First-principles data

Q: What does WC give for cubic PdCu₄Sb (F4̄3m, cubic)?
A: The mean atomic volume is 13.7 Å³ per atom.

Task: estimate the HSE06 result for LaAgZnGa2 (I-4m2).
Answer: mean atomic volume 20.6 Å³ per atom

Task: estimate the PET-OMat-S (machine-learned potential) result for orthorhombic tungsten mononitride (WN) (Pnma, orthorhombic).
Answer: mean atomic volume 10.3 Å³ per atom
As measured, WN (P-6m2) has a volume of 10.23 Å³/atom (diffraction).

Task: estimate the PBEsol result for tetragonal Pt₅Sn₂ (P4/mmm, tetragonal).
Answer: bulk modulus 199 GPa